Simulation summary

| formula | space group | expt. | method | result |
|---|---|---|---|---|
| MnFePd6 | P4/mmm | - | r²SCAN | E_f -0.26 eV atom⁻¹ |
| Mg2SnSiP4 | I-4 | - | r²SCAN | volumetric mass density 2.89 g cm⁻³; energy relative to the most stable decomposition products 4 meV/atom; cohesive energy (E_coh) 3.58 eV atom⁻¹ |
| orthorhombic lanthanum ferrite | - | ordered moment = 4.65 μB (for Fe, 43 K, neutron powder diffraction), saturation magnetisation = 0.008294 T (weak ferromagnetism of canted antiferromagnet) | r2SCAN+U | highest magnetic moment on any atom 3.93 μB; magnetization 0.00 T; energy of the lowest non-ferromagnetic order relative to the ferromagnetic state -239 meV per magnetic atom |
| Al10MgO16 | R3m | - | G₀W₀@r2SCAN, before the exciton | theoretical G0W0 band gap without excitonic effects 8.17 eV |
| rhombohedral NiPrO3 | - | NiPrO3 (Pnma): volume = 11.09 Å³/atom (diffraction) | r²SCAN | mean atomic volume 11.1 Å^3/atom |
| scandium aluminate perovskite(120) surface | Pnma | - | r²SCAN | surface energy γ 1.86 J/m^2 |
| Y2SeS2 | Immm | - | r²SCAN | mean atomic volume 27.7 Å^3/atom |
| CoBa2H6 | Fm-3m | - | r²SCAN | mean atomic volume 13.5 Å^3/atom |
| Ga3SiCN3 | Pm | - | HSE06 | theoretical electronic band gap 3.85 eV |
| platinum diarsenide(100) surface | C2/c | - | r²SCAN | surface energy γ 0.83 J/m^2 |
| Mg2BaSb2 | P-3m1 | - | r²SCAN | E_f -0.97 eV atom⁻¹ |
| Ca4P6O19 | P-1 | - | r²SCAN | mean atomic volume 12.9 Å^3/atom |